DFT results

At the r²SCAN level, the Ni1 Pt1 Si2 (010) surface (Pmc2$_1$) (11.5 Å film) shows a work function of 4.7 eV. When the (110) surface of Rh (Fm-3m) is measured, the work function is 4.8 eV ((110) face). At the PBE level, the fcc Rh (110) surface (6.7 Å film) shows a work function of 4.5 eV. According to PBEsol, a sheet of SnTe2 has a work function of 5.1 eV. At the vdW-DF level, the (010) surface of Na6ZnGe2 (C2/m) (7.8 Å film) shows a work function of 2.5 eV. At the LDA level, a two-dimensional structure of S1 Se1 Ti1 (P3m1) (2 layers) (remark: doubtful) shows a work function of 5.8 eV. According to PBEsol, the Co1 Ni1 Si4 (11$\bar{2}$0) surface (R$\bar{3}$m) (5.7 Å film) has a work function of 4.9 eV. At the PBEsol level, the O4 Ti1 V1 (010) surface (Pc) (4.6 Å film) shows a work function of 5.2 eV. At the HSEsol level, a two-dimensional structure of S1 Se1 Te2 Ti2 shows a work function of 4.9 eV. According to r²SCAN, the (010) surface of TiTaSi2 (P-6m2) (5.8 Å film) has a work function of 3.4 eV. At the PBE level, the orthorhombic CuSe$_2$ (010) surface (12.2 Å film) shows a work function of 5.0 eV. According to r²SCAN+rVV10, the Pd1 Pt1 Si1 (100) surface (I$\bar{4}$m2) (12.1 Å film) has a work function of 5.1 eV. According to optB86b-vdW, the Ge2 W1 (100) surface (I4/mmm) (6.7 Å film) has a work function of 4.9 eV. According to PBE, the (100) surface of InCu3O2 (P2) (13.7 Å film) has a work function of 4.0 eV. At the r²SCAN level, the Ga3 Pt1 Y1 (100) surface (I$\bar{4}$m2) (6.1 Å film) shows a work function of 4.0 eV. At the optB88-vdW level, a two-dimensional structure of Mo1 Re1 S4 (Cm) (2 layers) shows a work function of 4.7 eV. At the LDA level, the Hf1 N3 Zr2 (110) surface (I4/mmm) (4.6 Å film) shows a work function of 2.3 eV. According to PBEsol, a two-dimensional structure of Al1 I2 Pd5 has a work function of 4.3 eV. At the PBE level, the Ag1 Co1 Sn2 (010) surface (Pmn2$_1$) (20.7 Å film) shows a work function of 4.5 eV. In the lab, N1 Ta1 (phase not stated) shows a work function of 4.3 eV (film, approximate, gate metal). According to PBE, the N1 Ta1 (10$\bar{1}$0) surface (P$\bar{6}$2m) (7.5 Å film) has a work function of 4.0 eV. At the PBE+D3(BJ) level, a two-dimensional structure of Mo1 Te4 W1 (Pmn2$_1$) (2 layers) shows a work function of 4.4 eV. At the r²SCAN level, a two-dimensional structure of S5 Te3 W4 (remark: doubtful) shows a work function of 5.2 eV. According to r²SCAN, the Al1 B1 P2 (100) surface (C2/m) (17.7 Å film) has a work function of 5.3 eV. At the PBE level, the Co1 Ge2 Ni1 (010) surface (Pmc2$_1$) (6.0 Å film) shows a work function of 4.3 eV. At the LDA level, a two-dimensional structure of Nb1 S4 W1 (Cm) (1 layer) shows a work function of 6.1 eV.